* zinc-blende ZnO: DFT-LDA isotropic Poisson ratio (VRH) 0.384, polycrystalline longitudinal elastic wave velocity v_l 5.996 km s⁻¹, transverse acoustic velocity v_T in polycrystalline form 2.600 km s⁻¹, Debye characteristic temperature from elastic data 387.3 K; vs measured: ZnO (P63mc): longitudinal speed of sound = 6.4 km/s (300 K), transverse speed of sound = 2835 m/s (ceramic, microwave sintered, extrapolated to zero porosity, ultrasonic velocity); ZnO (hexagonal, P63mc): Poisson's ratio = 0.358 (polycrystal, 293 K); ZnO (wurtzite, P63mc): Debye temperature = 416 K (calorimetric, low-temperature limit)
* BaSrTi2O6 (Pm), +1.6% biaxial strain in the (100) plane: DFT (PBEsol) theoretical minimum direct band gap 2.274 eV; vs measured: BaSrTi2O6 (alloy, Pm-3m): smallest direct gap = 3.96 eV (film, optical transmittance)
* BaSb2 (P21/m), +2.4% uniaxial strain along [001]: DFT (PBE) energy difference ΔE with respect to the unstrained lattice 1.442 meV atom⁻¹, uniaxial stress (+ tensile, − compressive) 0.547 GPa
* γ-TaNO, -0.8% axial strain in the [100] direction: RPBE theoretical band gap 2.22 eV; vs measured: unstrained TaNO (C2/m): optical gap = 2.15 eV (roughly, at an unstated temperature)